DFT results

Q: What does PET-OMat-S (machine-learned potential) give for Mn3Fe3Cd2 (P-6m2, no. 187)?
A: The V/N is 15 Å3/atom.

Task: estimate the PBE result for Ti7CN6 (R-3m, no. 166) (-1.2% [0001] uniaxial strain).
Answer: average DOS within approximately ±0.4 eV of the Fermi level 0.399 states/eV per atom, strain-induced change in total energy 1.833 meV per atom and uniaxial stress (tension positive) -4.966 GPa

Measurements on CoPd (phase not stated) find an ordered moment of 2 μB (for Co, neutron diffraction).
Task: estimate the PBEsol result for CoPd (P-6m2, no. 187) (remark: doubtful: the k-mesh, or the interpolation on it, may be too coarse).
Answer: largest atomic spin magnetic moment 2.006 Bohr magnetons

Q: What does HSE06+SOC give for ordered Mg0.5Zn0.5Se (P3m1, no. 156) (-0.5% [1-100] uniaxial strain)?
A: The calculated smallest valence-to-conduction band gap at the same k-point is 2.489 eV.

Task: estimate the PBE result for ordered LiTa0.5Nb0.5O3 (C2, no. 5) (-0.5% [010] uniaxial strain).
Answer: V/N 12 Å3/atom

Q: What does PBE give for LuCu6Al6 (Immm, no. 71)?
A: The d_max from Cu to its first coordination shell is 2.724 Å.

Task: estimate the PBEsol result for Li2TaAsO6 (R-3) (on the lattice of Li2TaNbO6).
Answer: hole effective mass (harmonic mean over directions) 5.349 m_0

Experiment gives unstrained NbN (Fm-3m) a shear modulus of 165 GPa (Voigt average of elastic constants measured by neutron scattering), a C11 of 608 GPa (295 K, neutron scattering), a C12 of 134 GPa (295 K, neutron scattering) and a C44 of 117 GPa (295 K, neutron scattering). Experiment gives unstrained NbN (cubic, Fm-3m) a Young's modulus of 360 GPa (298 K).
Q: What does AM05 give for δ-NbN (lattice fixed to that of ZrN)?
A: The Fermi-level density of states is 0.567 states/eV per atom, the VRH shear modulus G is 91.81 GPa, the VRH Young's modulus is 237.0 GPa, the c11 is 377.1 GPa, the c12 is 94.73 GPa and the c44 is 68.35 GPa.